Simulation summary

GdFeO3 perovskite by LDA, under hydrostatic pressure → bulk modulus 236 GPa [experiment: bulk modulus = 182 GPa (GdFeO3-type perovskite, isothermal, from high-pressure compression)]
MgO (Fm-3m) by r²SCAN+D4 (remark: without LO-TO splitting) → highest zone-center phonon 405 cm-1 [experiment: highest zone-centre phonon = 396 cm⁻¹ (rocksalt, single crystal, 300 K, infrared spectroscopic ellipsometry)]
alpha-ThSi2-type LaSi2 (I41/amd) by GGA-PBE → formation energy -0.66 eV/atom [experiment: formation enthalpy = -44.4 kcal/mol, or -0.642 eV/atom (298 K)]
Mn3Sn (P6_3/mmc) by BEEF-vdW → magnetic moment 0.60 μB/atom
szomolnokite (FeSO4·H2O) (C2/c) by revTPSS → elastic constant C33 59.1 GPa, elastic constant C44 22.3 GPa, elastic constant C66 29.4 GPa
wulfenite (PbMoO4) by revTPSS → volume 15.0 Å³/atom [experiment: volume = 14.90 Å³/atom (diffraction)]
GdMnO3 (Pnma) by RPBE → spin moment of Gd 6.79 μB, spin moment of Mn 3.18 μB
sursassite Mn2Al3Si3O11(OH)3 by RPBE → volume 9.7 Å³/atom [experiment: volume = 9.33 Å³/atom (diffraction)]